{"formula": "monoclinic Sn₂CdMgO₄", "sg": "Pm, #6", "xc": "PBEsol", "D_calc [g/cm3]": 5.687, "mean nearest-neighbor separation [Å]": 2.083, "a-axis lattice constant [Å]": 5.806, "cell parameter along the b axis [Å]": 3.477, "unit-cell edge length c [Å]": 6.339, "β (conventional cell) [°]": 91.55}
{"formula": "Co3Ni5Si8", "sg": "Pm", "case": "+2% uniaxial strain along [001]", "xc": "SevenNet-l3i5 (machine-learned potential)", "cell volume per atom [Å^3/atom]": 12.1}
{"formula": "CoSi", "sg": "Pm-3m", "case": "on the lattice of OsSi", "xc": "PBEsol", "net spin moment [Bohr magnetons per atom]": 0.39}
{"formula": "monoclinic SnAl₂Zn₃O₈", "sg": "Cm, #8", "xc": "MACE-MPA-0 (machine-learned potential)", "Hill-averaged shear modulus G_H [GPa]": 59.29, "Young's modulus (Voigt–Reuss–Hill average) [GPa]": 158.8, "Poisson's ratio (Hill)": 0.339, "longitudinal sound velocity v_l (polycrystalline) [km/s]": 6.779, "polycrystalline shear wave velocity [km/s]": 3.347, "elastic Debye temperature θ_D [K]": 501.0}
{"formula": "CdGaAlS₄", "case": "two-dimensional structure", "xc": "WC", "remark": "doubtful: it includes the strain energy of another functional's geometry", "formation energy [eV atom⁻¹]": -0.65}
{"formula": "orthorhombic Zr₃GeO₈", "sg": "Pmmm, #47", "xc": "r2SCAN", "cell volume per atom [Å^3/atom]": 10.5, "lab value": "Zr3GeO8 (I-42m): volume 10.91 Å³/atom (diffraction)"}
{"formula": "CsCl-type RbCl", "case": "+3.6% uniaxial strain parallel to [110]", "xc": "HSE06@PBE", "calculated energy gap [eV]": 6.32, "lab value": "unstrained RbCl (NaCl structure, Fm-3m): band gap 8.35 eV"}
{"formula": "Sr2MnRePb4", "sg": "I-4m2", "xc": "PBE", "formation energy [eV atom⁻¹]": 0.16}
{"formula": "3R-MoSSe", "sg": "R3m", "case": "-2% biaxial strain in the (0001) plane", "xc": "PBE+D3(BJ)", "ε_⊥ (normal to the (0001) plane) [%]": 1.157}
{"formula": "rhombohedral SnZnAsSb", "sg": "R3m, #160", "case": "ε = +2% along [1-100], all other strain components zero", "xc": "PBE", "remark": "doubtful", "DOS within ~0.2 eV of E_F [states/eV per atom]": 0.045}
{"formula": "rhombohedral B₅P₃As₂", "sg": "R3m, #160", "case": "ε_biax = +1% in the (0001) plane", "xc": "PBEsol", "hole effective mass (harmonic mean over directions) [m_0]": 0.275, "energy relative to the unstrained structure [meV/atom]": 3.047, "average in-plane normal stress (+ tensile, − compressive) [GPa]": 3.975}
{"formula": "33R-SiC", "sg": "R3m", "case": "-1.6% uniaxial strain along [0001]", "xc": "PBEsol", "a-axis lattice constant [Å]": 3.084, "unit-cell edge length c [Å]": 81.76, "D_calc [g/cm3]": 3.263, "mean nearest-neighbor separation [Å]": 1.870, "min. C–1NN distance [Å]": 1.868, "distance from C to its farthest first-shell neighbor [Å]": 1.883, "lab value": "unstrained SiC (33R, R3m): a = 3.08, c = 83.1 Å; unstrained SiC (hexagonal, P63mc): density 3.21 g/cm³ (293 K)"}
{"formula": "orthorhombic Sn₃Ti₂O₁₀", "sg": "Cmmm, #65", "xc": "LDA", "calculated energy gap [eV]": 1.38}
{"formula": "2H-WSe₂", "case": "+2% uniaxial strain parallel to [11-20]", "xc": "PBE+D3(BJ)", "unit-cell edge length c [Å]": 12.75, "D_calc [g/cm3]": 9.399, "mean nearest-neighbor separation [Å]": 2.531, "min. Se–1NN distance [Å]": 2.531, "distance from Se to its farthest first-shell neighbor [Å]": 2.546, "mean lateral strain ε_lat [%]": -0.343, "lab value": "unstrained WSe2 (hexagonal, P63/mmc): a = 3.28, c = 12.98 Å, density 9.2 g/cm³ (298 K)"}
{"formula": "trigonal Hg₄S₂SeTe", "sg": "P3m1, #156", "xc": "PET-OMat-S (machine-learned potential)", "second-order elastic constant C44 [GPa]": 11.66, "Poisson's ratio (Hill)": 0.353, "longitudinal sound velocity v_l (polycrystalline) [km/s]": 2.849, "polycrystalline shear wave velocity [km/s]": 1.359, "elastic Debye temperature θ_D [K]": 145.9}
{"formula": "trigonal Sn₄Cu₂NiPd", "sg": "P-3m1, #164", "xc": "r2SCAN", "remark": "doubtful: it includes the strain energy of another functional's geometry", "formation energy [eV atom⁻¹]": -0.20}
{"formula": "ZrS2", "case": "sheet, -0.75% uniaxial strain along a shortest lattice vector", "xc": "PET-OMAD-S+D3(BJ) (machine-learned potential)", "minimum optical phonon frequency ω_min at the Γ point (imaginary modes negative) [1/cm]": 154.5}
{"formula": "orthorhombic MnRuO₄", "sg": "Pmmm, #47", "case": "ε_biax = -1% in the (001) plane", "xc": "PBEsol", "distance from Ru to its farthest first-shell neighbor [Å]": 1.934, "ε_⊥ (normal to the (001) plane) [%]": 0.508}
{"formula": "monoclinic Ta₂PVO₁₀", "sg": "Pm, #6", "xc": "LDA", "cell volume per atom [Å^3/atom]": 10.6}
{"formula": "rhombohedral Ga₂HgSr₂O₆", "sg": "R-3m, #166", "case": "with the lattice vectors of Ba₂HgGa₂O₆", "xc": "PBEsol", "mean nearest-neighbor separation [Å]": 1.963, "average distance from the Sr site to its 3 nearest neighbors [Å]": 2.474}
{"formula": "rocksalt LiCl", "case": "+2.4% (110) biaxial strain, out-of-plane dimension fixed", "xc": "PBE", "calculated E_g (direct) [eV]": 5.932, "lab value": "unstrained LiCl (NaCl structure, Fm-3m): band gap 9.4 eV"}
{"formula": "cubic MgNaF₃", "xc": "LDA", "electron band mass [m_0]": 0.54}
{"formula": "tetragonal InY₃N₄", "sg": "I4/mmm, #139", "xc": "PBEsol", "Hill-averaged shear modulus G_H [GPa]": 110.8, "Young's modulus (Voigt–Reuss–Hill average) [GPa]": 272.4, "second-order elastic constant C11 [GPa]": 315.3, "second-order elastic constant C12 [GPa]": 89.06, "second-order elastic constant C13 [GPa]": 101.4}
{"formula": "orthorhombic AlGaInN₃", "sg": "Imm2, #44", "case": "ε_biax = +1.2% in the (001) plane", "xc": "PBEsol", "a-axis lattice constant [Å]": 3.296, "cell parameter along the b axis [Å]": 3.298, "unit-cell edge length c [Å]": 13.70, "D_calc [g/cm3]": 5.653, "mean nearest-neighbor separation [Å]": 1.971, "min. N–1NN distance [Å]": 1.918}